Simulation summary

Crystal, Space group, measured, Theory, Remark, Result
1T-TiSe2, -, "a = 3.537, c = 6.007 Å (1T, powder)", RPBE, it relaxed far from the starting structure, a-axis lattice constant 3.587 Å; lattice constant c 8.261 Å
Ba2YInTe5, Cmc21, "a = 4.514, b = 20.087, c = 14.093 Å (153 K, diffraction, on the paper's own axes)", r2SCANh, -, a-axis lattice constant 4.560 Å; lattice constant b 20.437 Å; lattice constant c 14.343 Å
GdScO3, "Pnma, no. 62", "a = 5.742, b = 7.926, c = 5.482 Å (diffraction, on the paper's own axes)", HSE06+D3, -, a-axis lattice constant 5.699 Å; lattice constant b 7.856 Å; lattice constant c 5.429 Å
V2AlC MAX phase, P63/mmc, "a = 2.914, c = 13.141 Å (polycrystal, powder X-ray diffraction)", DFT (PBEsol), -, a-axis lattice constant 2.878 Å; lattice constant c 13.022 Å
hexagonal Pd2Si, -, a = 6.493 Å (Fe2P type), AM05, -, a-axis lattice constant 6.433 Å; lattice constant c 3.467 Å
alpha-Rh2O3, -, "a = 5.108, c = 13.87 Å (corundum, low-temperature modification)", SCAN, -, a-axis lattice constant 5.132 Å; lattice constant c 13.863 Å
hexagonal NbB2, -, "a = 3.089, c = 3.303 Å (AlB2 type (C32), ideal composition, X-ray diffraction)", B3LYP, -, a-axis lattice constant 3.104 Å; lattice constant c 3.362 Å
Ni3S2, "R32, no. 155", "a = 5.746, c = 7.134 Å (heazelwoodite, rhombohedral)", hybrid DFT (HSE06), -, a-axis lattice constant 5.674 Å; lattice constant c 7.035 Å
benitoite-type BaTiSi3O9, -, "a = 6.64, c = 9.795 Å (benitoite)", r2SCAN+D4, -, a-axis lattice constant 6.636 Å; lattice constant c 9.779 Å
tetragonal CsAuCl3 perovskite, -, "a = 7.49, c = 10.87 Å (tetragonal perovskite superlattice)", r2SCAN+D4, -, a-axis lattice constant 7.403 Å; lattice constant c 10.904 Å
BaGa4Se7, "Pc, no. 7", "a = 7.625, b = 6.511, c = 14.702 Å (X-ray diffraction, on the paper's own axes)", rev-vdW-DF2, -, a-axis lattice constant 7.691 Å; lattice constant b 6.564 Å; lattice constant c 14.770 Å; β 121.14 deg
AlV4S8, F-43m, "a = 9.688 Å (single crystal, single-crystal X-ray diffraction)", SCAN, -, a-axis lattice constant 9.679 Å
rock-salt SrS, Fm-3m, a = 6.02 Å, r2SCAN0, -, a-axis lattice constant 6.032 Å
wittichenite BiCu3S3, -, "a = 6.716, b = 7.723, c = 10.395 Å (diffraction, on the paper's own axes)", rVV10, -, a-axis lattice constant 6.875 Å; lattice constant b 7.567 Å; lattice constant c 10.658 Å
fcc Pb, -, "a = 4.95 Å (fcc (A1), 293 K, 99.99% purity, X-ray diffraction)", BLYP, -, a-axis lattice constant 5.186 Å
BeSO4, I-4, "a = 4.49, c = 6.9 Å (diffraction)", DFT (PBEsol), -, a-axis lattice constant 4.537 Å; lattice constant c 6.927 Å
Cs2ZnSn3Se8, "P2_12_12_1, no. 19", "a = 7.815, b = 12.653, c = 18.375 Å (293 K, diffraction, on the paper's own axes)", AM05, it relaxed far from the starting structure, a-axis lattice constant 7.829 Å; lattice constant b 13.735 Å; lattice constant c 18.664 Å
tetragonal Mn2B, "I4/mcm, no. 140", "a = 5.148, c = 4.208 Å (CuAl2 type, X-ray diffraction)", DFT (r2SCAN), -, a-axis lattice constant 5.097 Å; lattice constant c 4.229 Å
orthorhombic α-CuSCN, -, "a = 6.662, b = 10.994, c = 7.224 Å (diffraction, on the paper's own axes)", SCAN, -, a-axis lattice constant 6.553 Å; lattice constant b 10.934 Å; lattice constant c 7.127 Å
K2EuSiSe5, "P2_1/c, no. 14", -, vdW-DF2, -, a-axis lattice constant 12.070 Å; lattice constant b 10.136 Å; lattice constant c 9.107 Å; β 90.38 deg
defect chalcopyrite CdGa2S4, "I-4, no. 82", "a = 5.577, c = 10.08 Å (thiogallate)", r2SCAN0, -, a-axis lattice constant 5.589 Å; lattice constant c 10.172 Å
Ca4GdO(BO3)3, "Cm, no. 8", "a = 8.105, b = 16.032, c = 3.56 Å (295 K, powder XRD, on the paper's own axes)", DFT (r2SCAN), -, a-axis lattice constant 8.073 Å; lattice constant b 15.984 Å; lattice constant c 3.551 Å; β 101.33 deg
Ba2In2Se5, "Pbca, no. 61", "a = 12.225, b = 13.657, c = 13.182 Å (diffraction, on the paper's own axes)", vdW-DF2, -, a-axis lattice constant 12.753 Å; lattice constant b 14.177 Å; lattice constant c 13.755 Å
D023 ZrAl3, I4/mmm, "a = 4.013, c = 17.32 Å (D0_23 type)", optB88-vdW, -, a-axis lattice constant 4.016 Å; lattice constant c 17.354 Å